Task: estimate the GGA-PBEsol result for an ultrathin sheet of SnCuO2 (uniaxially strained in-plane by +3%, normal to a shortest lattice vector).
Answer: energy relative to the unstrained cell 3.139 meV/atom and uniaxial stress, positive in tension 1.198 N/m

Experiment gives unstrained WO3 (P4/ncc) a volume of 13.74 Å³/atom (diffraction).
Q: What does GGA-PBEsol give for alpha-tungsten(VI) oxide (space group P4/ncc) (+1.2% biaxial strain parallel to (001))?
A: The volume is 14 Å³/atom.